DFT results

According to PBEsol, cubic Br$_{6}$In$_{2}$ScTl (space group Fm$\bar{3}$m) (under 8 GPa) has a calculated band-gap energy of 0.99 eV.
At the PBE level, tetragonal NbSi$_{6}$VW (space group I4mm) shows a ΔH$_{f}$ of -0.41 eV atom⁻¹.
According to MACE-MPA-0 (machine-learned potential), trigonal Al$_{3}$BN$_{6}$Y$_{2}$ (space group P3m1) has an average volume per atom of 12.5 Å³/atom.
At the PBE level, cubic As$_{3}$Sr$_{4}$ (space group I$\bar{4}$3d) shows a lowest Γ-point phonon frequency excluding acoustic modes (imaginary reported as negative) of 56.91 1/cm.
According to PBEsol, trigonal N$_{4}$Nb$_{2}$TaTi (space group P3m1) ((0001) plane strained biaxially by +1.5%) has an average volume per atom of 10.4 Å³/atom.
According to PBE, rhombohedral Na$_{2}$Nb$_{3}$S$_{6}$ (space group R32) (remark: doubtful) has a mean density of states in a window of roughly ±0.4 eV centred on E$_{F}$ of 0.294 states/eV per atom.
At the PBE+D3(BJ) level, tetragonal tin(II) oxide shows an average volume per atom of 17.5 Å³/atom. Measurements on it find a volume of 18.13 Å³/atom (296 K, diffraction).
According to HSE06, monoclinic MgO$_{6}$Sn$_{5}$ (space group Cm) (under 10 GPa) has a calculated minimum direct band gap of 0.951 eV.